Simulation summary

| compound | space group | case | theory | result | observed |
|---|---|---|---|---|---|
| C2N4O4Te3 | C2/c, no. 15 | at p = 6 GPa | MN12-SX | calculated direct band gap 0.722 eV | - |
| Au2HgSiSe4 | I-42m, no. 121 | - | r²SCAN0 | calculated direct band gap 0.884 eV | - |
| NaIn3P2Te2 | P-4m2, no. 115 | - | CAM-B3LYP | calculated direct band gap 3.883 eV | - |
| C7H6N4Se | P-1, no. 2 | - | HSE06+D3(BJ) | calculated direct band gap 2.544 eV | - |
| RbMgAuTe2 | I-4m2 | - | r2SCAN meta-GGA | calculated direct band gap 1.228 eV | - |
| zinc sulfide ZnS | P3m1, no. 156 | -0.8% equibiaxial strain in (11-20) | HSE06 hybrid DFT | calculated direct band gap 3.430 eV | unstrained ZnS (zincblende, F-43m): band gap 3.68 eV (300 K) |
| Sn2Zn2SeTe3 | P3m1, no. 156 | - | HSE06 hybrid DFT | calculated direct band gap 1.342 eV | - |
| Kr | Im-3m, no. 229 | - | HSE06+D3 | calculated direct band gap 8.641 eV | Kr (Fm-3m): band gap 11.6 eV (exciton series limit in absorption and reflection) |
| Ca2HgO2I2 | C2/m, no. 12 | - | r²SCANh | calculated direct band gap 3.746 eV; median optical excitation energy 7.316 eV | - |
| silver gold chloride AgAuCl4 | C2/m, no. 12 | +4.5% axial strain in the [001] direction | HSE06+D3 | calculated direct band gap 2.241 eV; E_strained − E_unstrained 1.950 meV per atom; σ_uniaxial (tensile > 0) 0.524 GPa | - |
| Ge2Te5 | C2/m, no. 12 | - | r2SCAN meta-GGA | calculated direct band gap 0.169 eV | - |
| chalcopyrite-type ZnSnSb2 | - | +0.8% axial strain in the [110] direction | HSE06 hybrid DFT | calculated direct band gap 0.450 eV | unstrained ZnSnSb2 (chalcopyrite, I-42d): band gap 0.4 eV |
| InGa2Al3As6 | P3m1 | -0.8% uniaxial strain along [11-20] | HSE06 hybrid DFT | calculated direct band gap 1.376 eV; hole conductivity effective mass (directional harmonic mean) 0.279 m0 | - |
| Cu2ZnGeS3Te | P1, no. 1 | - | ωB97X | calculated direct band gap 5.489 eV | - |
| GeSiCSn | I2_12_12_1, no. 24 | under uniaxial strain of +2% in the [010] direction, other dimensions fixed | GW (G0W0@r²SCAN) | calculated direct band gap 1.370 eV | - |
| SrMoO4 | I41/amd | - | r2SCAN meta-GGA | calculated direct band gap 4.317 eV | - |
| zircon-type ScVO4 | I4_1/amd, no. 141 | under uniaxial strain of -3.6% in the [001] direction, other dimensions fixed | AM05 | calculated direct band gap 2.816 eV | unstrained ScVO4 (I41/amd): optical gap 3.49 eV (77 K, lowest band of the luminescence excitation spectrum) |
| phenanthrene (C14H10) | - | at p = 1 GPa | r²SCAN+D3(BJ) | calculated direct band gap 2.867 eV | - |
| anti-K2NiF4-type Ca4Bi2O | - | +0.5% axial strain in the [100] direction | HSE06 hybrid DFT | calculated direct band gap 1.792 eV; hole conductivity effective mass (directional harmonic mean) 0.213 m0; E_strained − E_unstrained 0.143 meV per atom; σ_uniaxial (tensile > 0) 0.423 GPa | - |
| C10H8Br2Fe | P2_1, no. 4 | at p = 3 GPa | rVV10 | calculated direct band gap 2.668 eV | - |
| Cd3Mg5S4Se4 | P3m1, no. 156 | - | r²SCAN0 | calculated direct band gap 3.298 eV | - |
| C10Br8 | P2_1/c, no. 14 | - | vdW-DF3-opt2 | calculated direct band gap 1.786 eV | - |
| Na3Ag3As2 | R-3m | on the lattice of Na3Ag3Sb2 | GW (G0W0@r²SCAN) | calculated direct band gap 1.079 eV; median optical excitation energy 2.849 eV | - |
| Na2BaSrB2O6 | Cm, no. 8 | +1% equibiaxial strain in (100) | HSE06 hybrid DFT | calculated direct band gap 5.354 eV; E_strained − E_unstrained 1.071 meV per atom; mean in-plane normal stress in the tension-positive convention 1.335 GPa | - |